compound, symmetry, case, theory, cell volume per atom [Å³/atom], expt.
monoclinic Mo5O14Cl2, "P2_1, monoclinic", -, r2SCAN+rVV10, 14.8, -
tetragonal TiSn2O4, "P4_2/mbc, tetragonal", -, r2SCAN+rVV10, 15.2, -
monoclinic MoCuSi2, "C2/m, monoclinic", -, DFT (r2SCAN), 12.9, -
triclinic YScB2O6, "P-1, triclinic", -, DFT (r2SCAN), 10.2, -
anatase hafnia, "I4_1/amd, tetragonal", -, DFT (r2SCAN), 14.0, HfO2 (P21/c): volume 11.53 Å³/atom (diffraction)
trigonal AlSbSiO6, "P321, trigonal", -, r2SCAN+rVV10, 9.1, -
orthorhombic SrInO2(NO2), "Pmmn, orthorhombic", -, DFT (r2SCAN), 13.0, -
tetragonal LiCo2Rh, "P4mm, tetragonal", -, DFT (r2SCAN), 11.7, -
Nb2PdSn2, Pma2, -, DFT (r2SCAN), 19.6, -
tetragonal Be3In2O4, "I-42m, tetragonal", -, DFT (r2SCAN), 12.6, -
orthorhombic ZrGe3, "Cmcm, orthorhombic", -, DFT (r2SCAN), 18.4, -
cubic ScOBr (scandium oxybromide), "P2_13, cubic", -, r2SCAN+D4, 16.3, "ScOBr (Pmmn): volume 20.36 Å³/atom (293 K, diffraction)"
monoclinic Cu2CoSe3, "C2/m, monoclinic", -, r2SCAN+rVV10, 18.3, -
triclinic RhVOF4, "P-1, triclinic", -, r2SCAN+U, 13.1, -
tetragonal Sr4VO6, "I4/mmm, tetragonal", -, hybrid DFT (HSE06), 14.7, -
hexagonal Ta6Mo12Ga5AlB24, "P-62m, hexagonal", -, DFT (r2SCAN), 10.7, -
monoclinic Al2WTe4, "P2_1/m, monoclinic", no spin, r2SCAN+rVV10, 32.9, -
LiPaUO6, Pbcn, -, hybrid DFT (HSE06), 12.0, -
monoclinic Ba3MoS6, "C2, monoclinic", -, DFT (r2SCAN), 28.2, -
tetragonal NbV2Ga, "P4_2/mmc, tetragonal", -, DFT (r2SCAN), 15.4, -
tetragonal K2Zn2O3, "P4_2/mbc, tetragonal", no spin, DFT (r2SCAN), 24.7, -
VAu5BeSb3, Fmmm, -, r2SCAN+rVV10, 19.4, -
Mn4B6PoO12, I-43m, -, r2SCAN+U, 10.9, -
trigonal MgSi5, "P31m, trigonal", -, DFT (r2SCAN), 19.9, -
La2MnN4, Pnma, -, DFT (r2SCAN), 14.3, -
orthorhombic CoGaAl, "Imma, orthorhombic", -, DFT (r2SCAN), 14.3, -
rhombohedral CPN3, "R-3m, rhombohedral", -, r2SCAN+rVV10, 12.8, -
Rh5AuC4, P-3, -, DFT (r2SCAN), 12.8, -
monoclinic NiCr2ZrO6, "Pc, monoclinic", -, r2SCAN+U, 10.1, -
monoclinic WMoO5, "P2_1/c, monoclinic", -, r2SCAN+rVV10, 11.5, -
LaCoSi2, R-3m, -, DFT (r2SCAN), 17.9, -
KGd4H3Br8, P21/m, -, DFT (r2SCAN), 26.3, -